silver aluminum selenide (AgAlSe2) (space group Pmn2_1, No. 31) by PET-MAD-S 1.6 (machine-learned potential) => highest zone-centre vibration of the computed cell 436.4 cm⁻¹
wurtzite cadmium oxide (space group P6_3mc, No. 186) by DFT (r2SCAN) => volume 16.2 Å³ per atom [expt.: CdO (Fm-3m): volume = 12.94 Å³/atom (diffraction)]
chalcopyrite copper gallium sulfide, (001) biaxial strain, ε = +0.75% by hybrid DFT (HSE06) => lowest optical phonon at the zone centre (negative if imaginary) 79.53 cm⁻¹
Ga3Mg2SiY6 (space group I4mm, No. 107), (001) biaxial strain, ε = -2.4% by SCAN => density of states within about 0.4 eV of the Fermi level 0.614 states/eV per atom
MoRh6Ta (space group P-6m2, No. 187) by PBEsol+SOC => density of states within about 0.2 eV of the Fermi level 0.722 states/eV per atom
Hf3ScN (space group Cmcm) by DFT (r2SCAN) => formation energy -0.77 eV per atom
AlAsInP (space group R3m, No. 160), at p = 1 GPa by PBEsol on HSE06 bands + SOC => electron mobility at 300 K (mean over directions) 421.7 cm²/(V s), electron mobility at 300 K (in the basal plane) 366.9 cm²/(V s), electron mobility at 300 K (along c) 531.2 cm²/(V s), hole mobility at 300 K (mean over directions) 195.3 cm²/(V s), hole mobility at 300 K (in the basal plane) 244.0 cm²/(V s), hole mobility at 300 K (along c) 97.87 cm²/(V s)
MoTaW2 (space group Fm-3m, No. 225) by PBEsol+DMFT => largest lasting moment of a d shell in the paramagnet 0.000 μB, largest instantaneous moment of a d shell 1.732 μB, mass enhancement of the quasiparticles 1.022
half-Heusler niobium iron antimonide, (001) biaxial strain, ε = -1% by DFT-PBEsol (remark: without LO-TO splitting) => highest zone-center phonon frequency 279 cm⁻¹
LaPdSn (space group P-62m), +4.5% uniaxial strain along [11-20] by LDA (VWN) => density of states within about 0.2 eV of the Fermi level 0.309 states/eV per atom
TiCu3 (space group Pm-3m) by DFT-PBEsol => density of states within about 0.4 eV of the Fermi level 1.344 states/eV per atom, spin polarisation near the Fermi level 13.52 %, highest zone-centre vibration of the computed cell 250.6 cm⁻¹, largest spin moment on one atom 0.544 μB
Cu3O (space group P-31m, No. 162) by DFT-PBEsol => volume 10.6 Å³ per atom
AlMoRh2 (space group P4/mmm, No. 123) by WC+SOC => calculated band gap 0.00 eV
CaRuSi2 (space group P4/mmm, No. 123) by DFT-PBEsol => volume 16.0 Å³ per atom
ordered Rb0.25Li1.75O (space group P-43m, No. 215) by DFT (r2SCAN) (remark: doubtful: the cell and its end members may not have kept one structure) => energy of mixing from Li2O and Rb2O in the Fm-3m structure 323.7 meV/atom
MoN3Nb2 (space group P6_3/mmc, No. 194) by DFT-PBEsol => bulk modulus 350 GPa
Au4Si (space group Im-3m, No. 229) by hybrid DFT (HSE06) => formation energy 0.03 eV per atom
CuMgNiSn (space group F-43m, No. 216) by BEEF-vdW => density of states within about 0.2 eV of the Fermi level 0.306 states/eV per atom, mean Fermi velocity 8.941 10⁵ m/s, shear modulus (Hill average) 35.61 GPa, Young's modulus (Hill average) 94.49 GPa, elastic constant C11 110.1 GPa, elastic constant C12 81.28 GPa
YAuAgIn (space group F-43m) by DFT-PBEsol => elastic constant C44 45.39 GPa, Drude plasma energy (mean over directions) 5.205 eV, resistivity times mean free path, ρλ (mean over directions) 14.40 10⁻¹⁶ Ω m², Poisson's ratio (Hill average) 0.371, longitudinal speed of sound in a polycrystal 3.619 km/s, transverse speed of sound in a polycrystal 1.636 km/s
monoclinic aluminum niobate (space group C2/m, No. 12), ε_biax = +2% in the (001) plane, all other strains zero by DFT (LDA) => energy relative to the unstrained cell 12.73 meV/atom, mean in-plane stress, positive in tension 8.396 GPa
SrSnF6 (space group P312) by HLE17 => mean electron effective mass 1.09 electron masses
Ag3C3N3S2Te (space group Cm, No. 8) by DFT (r2SCAN) => volume 24.7 Å³ per atom
Be2Mg2Se3Te (space group R3m, No. 160), uniaxial [1-100] strain of +1% by MACE-MPA-0 (machine-learned potential) => energy relative to the unstrained cell 0.403 meV/atom, uniaxial stress, positive in tension 0.550 GPa
KRb2Sc3Te6 (space group Cm, No. 8) by DFT (r2SCAN) => volume 33.9 Å³ per atom
Cd4STe4Zn (space group R3m, No. 160) by r2SCAN+SOC => calculated smallest direct gap 0.506 eV
ordered AlAs0.75Sb0.25 (space group R3m, No. 160), lattice fixed to that of Ga4As3Sb by B3LYP => calculated band gap 1.93 eV
NTiW (space group P2/m, No. 10), lattice fixed to that of WMoN by DFT (r2SCAN) => mean distance to the nearest neighbour 2.071 Å, mean distance from the Ti site to its 3 nearest neighbours 2.071 Å
As4S5 (space group P21/m) by HISS+SOC => calculated smallest direct gap 2.873 eV
HgTlCl (space group P4/nmm) by r2SCAN+SOC => calculated band gap 0.00 eV
AlRh2Ta (space group P4/mmm, No. 123), lattice fixed to that of WRh2Al by hybrid DFT (HSE06) => density of states within about 0.2 eV of the Fermi level 0.356 states/eV per atom, mean Fermi velocity 8.033 10⁵ m/s
Hf3Mg3NiPd5 (space group Cmm2, No. 35), at p = 4 GPa by PET-MAD-S 1.6 (machine-learned potential) => volume 16.5 Å³ per atom
LiNiSiY (space group F-43m, No. 216) by DFT (r2SCAN) (remark: without LO-TO splitting) => highest zone-center phonon frequency 396 cm⁻¹